Calculated properties

Task: estimate the DFT-PBE result for R-phase bismuth ferrite (-0.75% biaxial strain in the (0001) plane) (remark: doubtful).
Answer: conduction-band effective mass 7.74 m_0

Q: What does DFT-PBE give for C15 Zn2Zr?
A: The cell length a is 7.401 Å, the density is 7.273 g/cc and the nearest-neighbor distance averaged over all atoms is 2.767 Å.
Experiment gives it a = 7.396 Å (C15 Cu2Mg type) and a density of 7.16 g/cm³ (cubic).

Q: What does PBE+D4 give for ZnCdSeS [Pmm2] (-2% biaxial strain in the (001) plane)?
A: The volume per atom is 24 Å³ per atom.

Task: estimate the DFT-r2SCAN result for MoW4C5 [Cm].
Answer: volume per atom 10 Å³ per atom

Task: estimate the revPBE result for chromium(II,III) fluoride [C2/c].
Answer: largest local spin magnetic moment μ_spin 3.723 Bohr magnetons
Experiment gives it an ordered moment of 3.59 μB (for Cr, the larger of two sites', assigned to Cr²⁺, at 2 K, by neutron diffraction, on a powder).

Q: What does DFT-PBEsol give for AlIn3N2Sb2 [Pmm2]?
A: The volume per atom is 22 Å³ per atom.

Task: estimate the SCAN result for Ti2ZrHfO8 [Amm2] (remark: doubtful: it includes the strain energy of another functional's geometry).
Answer: E_form -3.5 eV per atom

Q: What does DFT-PBE give for Y2Mn2In [P4/mbm]?
A: The net spin moment is 1.0 μB/atom.

Task: estimate the revPBE result for TaNbCN [P3m1] (-3.6% biaxial strain in the (10-10) plane, other dimensions held).
Answer: calculated VBM–CBM gap 0.0 eV

Task: estimate the DFT-PBE result for NbTaLi2O6 [R-3].
Answer: calculated VBM–CBM gap 2.8 eV

Task: estimate the DFT-PBEsol result for LiInS [C2/m].
Answer: E_form -0.6 eV per atom

Task: estimate the DFT-PBE result for YCuS2 [I-42d] (on the lattice of CuInS2).
Answer: calculated minimum direct band gap 1.473 eV

Task: estimate the DFT-PBE result for fluorite-type In2Pt.
Answer: cell length a 6.459 Å, density 10.47 g/cc and nearest-neighbor distance averaged over all atoms 2.797 Å
In experiments on it, a = 6.366 Å (cubic) and the density is 10.94 g/cm³ (damiaoite).

Task: estimate the PBE+D3(BJ) result for selenium [P3_121] (-0.75% biaxial strain in the (0001) plane).
Answer: softest optical mode frequency at q = 0 (negative if unstable) 128.9 cm⁻¹

Task: estimate the DFT-r2SCAN result for TaTiRu2 [P4/mmm] (+3% shear strain between [110] and [001]).
Answer: ⟨vF⟩ 3.489 10⁵ m/s, strain energy per atom 4.094 meV/atom and τ 2.886 GPa

Task: estimate the DFT-PBEsol result for Nb4Ta3N7 [C2/m].
Answer: volume per atom 11 Å³ per atom

Task: estimate the GFN1-xTB (tight binding) result for GeSi5N8 [Pm] (-2% biaxial strain in the (010) plane).
Answer: volume per atom 11 Å³ per atom

Q: What does r2SCAN+D4 give for Al5PAs4 [Cm] (on the lattice of Ga5PAs4)?
A: The calculated VBM–CBM gap is 1.8 eV.

Q: What does DFT-PBEsol give for PdTiGe [P-62m] (-2% uniaxial strain along [11-20])?
A: The volume per atom is 15 Å³ per atom.
In experiments on unstrained PdTiGe (P-62m), the volume is 15.52 Å³/atom (293 K, diffraction).

Task: estimate the PET-OMat-S (machine-learned potential) result for potassium bromide [P6_3/mmc].
Answer: volume per atom 46 Å³ per atom
Experiment gives KBr (Fm-3m) a volume of 35.69 Å³/atom (diffraction).

Q: What does DFT (LDA) give for PbAlZn3Pt3 [Amm2]?
A: The density of states N(E) averaged over approximately EF ± 0.2 eV is 0.290 states/eV per atom.

Task: estimate the DFT-PBE result for PtV6Si [Pm-3].
Answer: cell length a 4.761 Å, density 8.137 g/cc and nearest-neighbor distance averaged over all atoms 2.422 Å

Q: What does SevenNet-l3i5 (machine-learned potential) give for ZnCd2CuO4 [P3m1]?
A: The volume per atom is 14 Å³ per atom.

Q: What does LAK give for AlGa4Sb5 [I-4]?
A: The calculated VBM–CBM gap is 1.0 eV.
In experiments on Al0.2Ga0.8Sb (alloy, F-43m), the band gap is 0.94 eV (300 K, cast ingot, p-type 8.6e17 to 2.8e18 cm-3, optical).